Computed values

* Ba2PbSnO6 (C2/m): DFT-HSE06 calculated minimum direct band gap 1.318 eV
* ZnCu2SiSTe3 (Cm): DFT-PBEsol volume 23.6 Å³ per atom
* Sr3BaAsSe2I (Pm): DFT-HSE06 average nearest-neighbor distance around Ba (CN = 6) 3.322 Å, average nearest-neighbor distance around Sr (CN = 6) 3.239 Å
* BiYNa2O4 (P2/m), at 5 GPa: DFT-PBEsol volume 13.5 Å³ per atom
* CdZnMg2Se4 (Cm), +3% biaxial strain in the (010) plane: DFT-HSE06 calculated minimum direct band gap 2.248 eV
* PdLaSi (P-6m2), +2.4% uniaxial strain along [1-100]: HISS+SOC DOS within ~0.2 eV of EF 0.535 states/eV per atom, Fermi velocity averaged over the Fermi surface 5.276 10⁵ m/s, strain-induced change in total energy 3.366 meV atom⁻¹, stress along the uniaxial loading direction (positive for tension) 1.847 GPa
* Cu2CaSiSe4 (I-42m): evGW0@r2SCAN (remark: doubtful: the k-mesh, or the interpolation on it, may be too coarse) calculated minimum direct band gap 2.178 eV
* GaAl2N3 (P-3m1), at 12 GPa: DFT-PBEsol calculated bandgap 3.17 eV [experimental value: GaAl2N3 (alloy, P63mc): band gap = 4.87 eV (film, optical transmittance and reflectance)]